DFT results

According to PBE, MgS2Se2Zn3 (P3m1) has a volume of 22.6 Å³ per atom.
At the PBEsol level, A15 PbV3 shows a volume of 15.3 Å³ per atom. When PbV3 (Pm-3n) is measured, the volume is 15.04 Å³/atom (diffraction).
At the PBEsol level, Au2Sn (P63/mmc) shows a volume of 19.8 Å³ per atom.
At the PBE level, HfNbTi2Si4 (Pmmm) (at 6 GPa) shows a volume of 15.1 Å³ per atom.